DFT results

crystal & space group & case & theory & remark & result & experiment \\
\hline
Pt2PdNi6 & P42/mnm & - & PBEsol & - & lattice constant a 7.662 Å; unit-cell parameter c 3.682 Å; crystallographic density D$_{x}$ 13.04 g cm⁻³; nearest-neighbor distance averaged over all atoms 2.481 Å; shortest interatomic distance 2.426 Å & - \\
Sr3CaO4 & Cmmm & Ba substituting for Ca, 1 in 4 & HSE06 & - & lattice constant a 7.239 Å; cell length b 10.24 Å; unit-cell parameter c 3.616 Å; ⟨d⟩ from the doped site to its 6 NNs 2.657 Å; lattice volume change on a per-atom basis 2.803 % & - \\
GaHf$_{3}$N$_{2}$ & P6$_{3}$/mmc, No. 194 & P$_\text{N}$ defect, site fraction 1/16 & r2SCAN & - & lattice constant a 3.210 Å; unit-cell parameter c 19.32 Å; ⟨d⟩ from the doped site to its 6 NNs 2.420 Å; lattice volume change on a per-atom basis 2.018 % & - \\
TlLiKSb & R3m, No. 160 & - & HSE06 & - & lattice constant a 4.733 Å; unit-cell parameter c 20.38 Å; crystallographic density D$_{x}$ 4.691 g cm⁻³; nearest-neighbor distance averaged over all atoms 3.083 Å; shortest interatomic distance 2.734 Å & - \\
InAuBa$_{2}$O$_{4}$ & P4/mmm, No. 123 & - & r2SCAN & - & lattice constant a 4.158 Å; unit-cell parameter c 8.535 Å & - \\
Al$_{4}$CuAg$_{3}$La$_{2}$ & C222, No. 21 & Ba$_\text{La}$ defect, site fraction 1/6 & r2SCAN & - & lattice constant a 6.310 Å; cell length b 6.293 Å; unit-cell parameter c 10.64 Å; ⟨d⟩ from the doped site to its 16 NNs 3.493 Å; lattice volume change on a per-atom basis 1.665 % & - \\
orthorhombic GeSe & - & Pt$_\text{Ge}$ defect, doped with 6.25% platinum & r²SCAN+rVV10 & - & lattice constant a 10.74 Å; cell length b 3.847 Å; unit-cell parameter c 4.551 Å; ⟨d⟩ from the doped site to its 3 NNs 2.435 Å; lattice volume change on a per-atom basis -1.175 % & - \\
Ni$_{2}$TbP$_{2}$ & I4/mmm, No. 139 & - & PBEsol & - & lattice constant a 3.804 Å; unit-cell parameter c 9.389 Å; crystallographic density D$_{x}$ 8.270 g cm⁻³; nearest-neighbor distance averaged over all atoms 2.382 Å; shortest interatomic distance 2.246 Å & a = 3.869, c = 9.361 Å \\
PdF$_{4}$ & - & Co$_\text{Pd}$ defect in a sheet, site fraction 1/4 & r2SCAN & - & lattice constant a 4.648 Å; cell length b 5.404 Å; vertical height h between the lowest and highest atoms 3.145 Å; ⟨d⟩ from the doped site to its 6 NNs 1.879 Å; relative change in area per atom -0.083 % & - \\
TlYNa$_{2}$Br$_{6}$ & R3, No. 146 & In$_\text{Tl}$ defect, site fraction 1/4 & HSE06 & - & lattice constant a 7.568 Å; unit-cell parameter c 20.77 Å; ⟨d⟩ from the doped site to its 6 NNs 3.343 Å; lattice volume change on a per-atom basis -0.111 % & - \\
Al$_{4}$GaAs$_{4}$Sb & F222, No. 22 & - & HSE06 & - & lattice constant a 4.083 Å; unit-cell parameter c 28.88 Å & - \\
Sn$_{4}$MnTe$_{5}$ & I4, No. 79 & - & PBEsol & not the ground state & lattice constant a 9.739 Å; unit-cell parameter c 6.232 Å & - \\
W$_{2}$MnB$_{4}$ & Immm, No. 71 & - & PBEsol & - & lattice constant a 3.094 Å; cell length b 3.037 Å; unit-cell parameter c 13.61 Å; crystallographic density D$_{x}$ 12.10 g cm⁻³; nearest-neighbor distance averaged over all atoms 1.974 Å; mean separation ⟨d⟩ between tungsten and its 7 closest neighbors 2.315 Å & - \\
Ni$_{9}$Fe$_{2}$Cr & P4/mmm, No. 123 & - & PBEsol & - & lattice constant a 3.488 Å; unit-cell parameter c 10.48 Å & - \\
CuBSSe & Cc, No. 9 & - & r2SCAN & - & lattice constant a 7.272 Å; cell length b 7.271 Å; unit-cell parameter c 5.847 Å & - \\
IrMnCaGe$_{2}$ & I$\bar{4}$m2, No. 119 & Ni$_\text{Ir}$ defect, doped with 11.1% nickel & PBEsol & - & lattice constant a 4.012 Å; unit-cell parameter c 10.64 Å; ⟨d⟩ from the doped site to its 4 NNs 2.360 Å; lattice volume change on a per-atom basis -0.457 % & - \\
NbFeNi2 & I4/mmm & Ta substituting for Nb, 1 in 9 & r2SCAN & - & lattice constant a 3.650 Å; unit-cell parameter c 7.461 Å; ⟨d⟩ from the doped site to its 12 NNs 2.597 Å; lattice volume change on a per-atom basis -0.062 % & - \\
Ga4NP2As & Cm & O substituting for P (site 2 of 2), 1 in 8 & r2SCAN & - & lattice constant a 12.32 Å; cell length b 3.702 Å; unit-cell parameter c 6.378 Å; ⟨d⟩ from the doped site to its 4 NNs 2.192 Å; lattice volume change on a per-atom basis -1.849 % & - \\
Sc$_{7}$Si$_{2}$Te$_{2}$ & Imm2, No. 44 & Br$_\text{Te}$ defect (7-fold site), site fraction 1/6 & r2SCAN & - & lattice constant a 3.965 Å; cell length b 13.92 Å; unit-cell parameter c 8.769 Å; ⟨d⟩ from the doped site to its 7 NNs 2.966 Å; lattice volume change on a per-atom basis -0.646 % & - \\
NiAs-type MgTe & P63/mmc & Ge substituting for Mg, 1 in 24 & PBEsol & - & lattice constant a 4.178 Å; unit-cell parameter c 6.826 Å; ⟨d⟩ from the doped site to its 6 NNs 2.962 Å; lattice volume change on a per-atom basis 0.166 % & - \\
In$_{8}$SeS$_{7}$ & Pm, No. 6 & As$_\text{S}$ defect (site 4 of 7), site fraction 1/14 & r2SCAN & - & lattice constant a 4.588 Å; cell length b 4.012 Å; unit-cell parameter c 21.62 Å; ⟨d⟩ from the doped site to its 3 NNs 2.663 Å; lattice volume change on a per-atom basis -1.365 % & - \\
TiHfN & P3m1, No. 156 & S$_\text{N}$ defect, site fraction 1/9 & r2SCAN & - & lattice constant a 3.162 Å; unit-cell parameter c 4.992 Å; ⟨d⟩ from the doped site to its 6 NNs 2.370 Å; lattice volume change on a per-atom basis 2.974 % & - \\
Cu$_{3}$Ca & R$\bar{3}$m, No. 166 & Hf$_\text{Ca}$ defect, site fraction 1/8 & r2SCAN & - & lattice constant a 4.122 Å; unit-cell parameter c 14.19 Å; ⟨d⟩ from the doped site to its 14 NNs 3.031 Å; lattice volume change on a per-atom basis -3.784 % & - \\
MnFe2Pt2Ni5 & P4/mmm & - & PBEsol & - & lattice constant a 2.607 Å; unit-cell parameter c 17.44 Å & - \\